Calculated properties

Calculations on fluorite-type titanium hydride (-4.5% biaxial strain in the (001) plane) with MACE-MPA-0 (machine-learned potential) yield a V/N of 6.8 Å^3/atom. In experiments on unstrained TiH2 (Fm-3m), the volume is 7.25 Å³/atom (diffraction).